Simulation summary

Task: estimate the r²SCAN+rVV10 result for LiSnI3 (space group Imm2).
Answer: average volume per atom 35.6 Å^3/atom

Task: estimate the r²SCAN+rVV10 result for In₂MoS₂ (space group P3m1).
Answer: average volume per atom 21.2 Å^3/atom

Q: What does rev-vdW-DF2 give for ICl₃ (space group P1̄)?
A: The average volume per atom is 30.0 Å^3/atom.
In experiments on ICl3 (P-1), the volume is 30.47 Å³/atom (diffraction).

Q: What does PBEsol give for hexagonal OsB?
A: The average volume per atom is 10.2 Å^3/atom.

Task: estimate the r2SCAN result for NaSrYWO6 (space group F-43m).
Answer: average volume per atom 13.9 Å^3/atom

Q: What does r²SCAN+rVV10 give for MgTlSb (space group P4/nmm)?
A: The average volume per atom is 29.0 Å^3/atom.

Task: estimate the r²SCAN+rVV10 result for TlPO3 (space group P-421c).
Answer: average volume per atom 16.4 Å^3/atom

Q: What does r2SCAN give for Ta3Si2 (space group P4/mbm)?
A: The average volume per atom is 15.6 Å^3/atom.

Q: What does r2SCAN give for RuCu₂AlSi (space group P4/nmm)?
A: The average volume per atom is 12.3 Å^3/atom.

Q: What does r²SCAN+rVV10 give for NH₄AgCl₄ (space group P4̄)?
A: The average volume per atom is 18.1 Å^3/atom.

Task: estimate the r2SCAN result for Sc₂Cu (space group I4/mcm).
Answer: average volume per atom 20.1 Å^3/atom

Q: What does r2SCAN give for YSbSiO₆ (space group P312)?
A: The average volume per atom is 11.6 Å^3/atom.

Task: estimate the r2SCAN result for KAsO₂ (space group Pbcm).
Answer: average volume per atom 18.0 Å^3/atom
As measured, it has a volume of 18.03 Å³/atom (diffraction).

Task: estimate the r²SCAN+rVV10 result for HgPtS₂ (space group P2₁/c).
Answer: average volume per atom 20.6 Å^3/atom

Q: What does PBEsol give for NaPd₂Sb (space group Fm3̄m)?
A: The average volume per atom is 17.0 Å^3/atom.

Task: estimate the r²SCAN+rVV10 result for LiC₈ (space group R3m).
Answer: average volume per atom 9.0 Å^3/atom

Task: estimate the r2SCAN result for NaBaCoH6 (space group P63mc).
Answer: average volume per atom 11.4 Å^3/atom

Q: What does r2SCAN give for RbTiF₅ (space group Pmmn)?
A: The average volume per atom is 15.2 Å^3/atom.

Task: estimate the r2SCAN result for In₂SnP₂ (space group R3m).
Answer: average volume per atom 27.6 Å^3/atom

Task: estimate the r²SCAN+rVV10 result for In₅Sb (space group P4̄2m).
Answer: average volume per atom 26.6 Å^3/atom

Task: estimate the r2SCAN result for YCuZnP₂ (space group P2/m).
Answer: average volume per atom 17.6 Å^3/atom

Task: estimate the r2SCAN result for CaRh6P4 (space group P-6m2).
Answer: average volume per atom 14.1 Å^3/atom

Task: estimate the r2SCAN result for Zr₃CdAl (space group Cmcm).
Answer: average volume per atom 21.9 Å^3/atom

Task: estimate the r2SCAN result for NaHoIn6 (space group P4/mmm).
Answer: average volume per atom 24.5 Å^3/atom